DFT results

Q: What does PET-OMat-S (machine-learned potential) give for Cu3AsSe4 in P-43m (under 1 GPa)?
A: The volume is 21.8 Å³ per atom.

Task: estimate the LAK result for InSbSe2 in R-3m.
Answer: volume 30.3 Å³ per atom

Q: What does r2SCAN give for Nb2Mo2CN3 in P3m1?
A: The volume is 10.5 Å³ per atom.

Q: What does r2SCAN+SOC give for MAX-phase Ti2GaN?
A: The volume is 12.9 Å³ per atom.

Task: estimate the HSE06+D3(BJ) result for VSn2S3Se3 in R3 ((0001)-plane biaxial strain: -1.2%).
Answer: volume 21.4 Å³ per atom

Q: What does PBEsol give for SrCu2O2 in I41/amd (+1.5% biaxial strain in the (001) plane)?
A: The volume is 14.6 Å³ per atom.

Q: What does r2SCAN+D3(BJ) give for Sr2PtH4 in I4/mmm ((001)-plane biaxial strain: +1%)?
A: The volume is 14.5 Å³ per atom.

Q: What does r2SCAN give for Ta3NbCr8 in P-4m2?
A: The volume is 13.7 Å³ per atom.

Task: estimate the r2SCAN+D3(BJ) result for Rh3In2S2 in R-3m.
Answer: volume 17.5 Å³ per atom

Measurements on TaMn2 (P63/mmc) find a volume of 13.26 Å³/atom (diffraction).
Task: estimate the SCAN result for TaMn2 in I4/mmm.
Answer: volume 12.9 Å³ per atom

Task: estimate the PBEsol result for Re2CoAl3 in P4/mmm.
Answer: volume 13.1 Å³ per atom

Task: estimate the r2SCAN result for RhRuAl2 in Fm-3m.
Answer: volume 13.2 Å³ per atom